First-principles data

YAB (YAl3(BO3)4) [R32] | DFT (PBEsol) | G_iso 84.0 GPa | isotropic modulus of elasticity E 221 GPa | isotropic Poisson's ratio 0.313 | C11 397 GPa | C12 205 GPa | C13 97.2 GPa [expt.: C11 404.7 GPa (295 K, ultrasonic pulse-echo), C12 211.4 GPa (295 K, ultrasonic pulse-echo), C13 97.5 GPa (295 K, ultrasonic pulse-echo)]
bixbyite In2O3 [Ia-3] | RPBE (remark: of the electrons alone, at long wavelengths) | RI 2.25 | birefringence 0.000 [expt.: refractive index 2.05 (298 K, at photon energy near the band gap)]